Computed values

At the HSE06 level, Ni replacing Au (next to 10 Ag and 2 Au) in Au₃Ag₇ [P1̄] (1/9 substitution) shows a substitution energy of 1.04 eV.
According to EAM (force field), Co₂Ni₂Cu₃ (101̄1) [R3̄m] (8.5 Å slab) has a surface energy of 1.90 J/m2.
According to HSE12s, a neutral Tl-on-Sc antisite defect in Sc₃TlB [Pm3̄m] (35-atom host supercell) has a density of states within about 0.4 eV of the Fermi level of 0.516 states/eV per atom.
According to r2SCAN, a Co substitutional in fcc iron (3.7% Co-doped) has a density of states within about 0.4 eV of the Fermi level of 0.884 states/eV per atom, a spin polarisation near the Fermi level of -67.40 %, a net spin moment of the cell of 75.4 μB and a largest spin moment on one atom of 2.932 μB.
At the HSE12+SOC level, the (110) surface of MgYAuAg [F-43m] (4.9 Å film) shows a calculated band gap of 0.00 eV.
According to HSE06, Co₈Li₃ZnGe₄ [I4/mmm] (remark: doubtful: it includes the strain energy of another functional's geometry) has a formation energy of 0.21 eV/atom.
At the HISS+SOC level, VWTaC₃ (112̄0) [P3m1] (6.1 Å slab) shows a calculated band gap of 0.00 eV.
At the LDA level, Cs₂MgCl₄ [I4/mmm] shows an elastic constant C44 of 4.24 GPa, a Poisson's ratio (Hill average) of 0.335, a longitudinal speed of sound in a polycrystal of 3.406 km/s, a transverse speed of sound in a polycrystal of 1.696 km/s and an elastic Debye temperature of 185.2 K.
At the r2SCAN level, Ti₂Pt (100) [I4/mmm] (11.0 Å slab) shows a density of states within about 0.2 eV of the Fermi level of 0.811 states/eV per atom.
According to MS0, Mo replacing vanadium in BaHfV₂O₈ [P3̄m1] (1/6 substitution) has a net spin moment of the cell of 0.998 μB and a largest spin moment on one atom of 0.236 μB.
According to HSE06, Nb₂Sn₃ [Cmce] has a calculated band gap of 0.00 eV.
At the LDA level, a neutral F interstitial defect in cadmium ferrite [I4₁/amd] (pure-element reservoirs, 28-atom supercell) (remark: doubtful: it includes the strain energy of another functional's geometry) shows a formation energy of -1.60 eV.
At the PBEsol level, Y5In3 [C2/c] (remark: doubtful: the average over energy may be far from the value at the Fermi level itself, and can even change the other way) shows a density of states within about 0.4 eV of the Fermi level of 0.995 states/eV per atom.
At the rVV10 level, a sheet of MnTa₂F₁₂ [P1̄] (number of layers: 1) shows a largest spin moment on one atom of 4.362 μB.
At the r2SCAN level, CaMg₂Cu₂ [P1̄] shows a volume of 21.3 Å³/atom.
According to HSE06+D3(BJ), CuBi [Pmma] has a calculated band gap of 0.00 eV. Experimentally, CuBi (phase not stated) has a band gap of 0 eV (a metal, no gap).
According to PBEsol, Rh₂NiAl₄ [R3̄m] has an elastic constant C33 of 254.8 GPa, an elastic constant C44 of 74.26 GPa, a Poisson's ratio (Hill average) of 0.292, a longitudinal speed of sound in a polycrystal of 6.559 km/s, a transverse speed of sound in a polycrystal of 3.557 km/s and an elastic Debye temperature of 489.2 K.
According to r2SCAN, Cu₂SiSSe₂ (100) [Cmc2₁] (11.4 Å slab) has an ionization potential of 5.11 eV.
At the PBEsol level, ordered In₀.₇₅Ga₀.₂₅As (112̄0) [P3m1] (10.5 Å slab) shows a calculated smallest direct gap of 0.872 eV. In experiments on bulk In0.75Ga0.25As (alloy, F-43m), the band gap is 0.57 eV (13 K, photoluminescence).
According to v2-sregTM, the (110) surface of Ba2IrO6 [Fm-3m] (8.6 Å film) has a density of states within about 0.2 eV of the Fermi level of 0.786 states/eV per atom.
At the LDA level, BaNi₃ (112̄0) [R3̄m] (4.1 Å slab) (remark: doubtful: it includes the strain energy of another functional's geometry) shows a surface energy of 1.90 J/m2.
According to r2SCAN, Cd replacing Ga in Sc₃Rh₄Ga [R3̄m] (1/4 substitution) has a lattice constant a of 4.476 Å, a lattice constant c of 21.90 Å, a mean distance from the doped site to its 8 nearest neighbours of 2.804 Å and a change in volume per atom of 1.116 %.
At the HSE06 level, Ti₂Cr₂C₃ [C2/m] shows a density of states within about 0.2 eV of the Fermi level of 0.486 states/eV per atom.
At the LDA level, CoNiAgSb₄ [C2/m] shows a density of states within about 0.4 eV of the Fermi level of 0.546 states/eV per atom.
According to HSE06, GaAlSe₃ [R3c] has a calculated band gap of 1.02 eV.
According to r²SCAN+D3(BJ), Rb₃O₄F (100) [I4/mmm] (8.1 Å slab) (remark: doubtful: it includes the strain energy of another functional's geometry) has a surface energy of 0.39 J/m2.
According to r2SCAN, Mn replacing Nb in NbAu₂ [P6/mmm] (1/9 substitution) (remark: doubtful) has a net spin moment of the cell of 4.391 μB.
According to N12, TaNb₂W₄Mo [Pmmm] has a density of states within about 0.4 eV of the Fermi level of 0.552 states/eV per atom.
At the r2SCAN level, Sc replacing Ca in CaYPd₄In₂ [P6̄m2] (1/4 substitution) shows a substitution energy of -0.18 eV.
At the PBEsol level, Ni4PdGa3 [P4/mmm] shows a density of states within about 0.4 eV of the Fermi level of 0.433 states/eV per atom.
At the SevenNet-l3i5 (machine-learned potential) level, Ti₃TaC₂N₂ (112̄0) [R3̄m] (6.1 Å slab) shows a surface energy of 2.67 J/m2.
At the MACE-MPA-0 (machine-learned potential) level, the (10-10) surface of Y3CuGa2Al3 [P-62m] (6.0 Å film) shows a surface energy of 1.24 J/m2.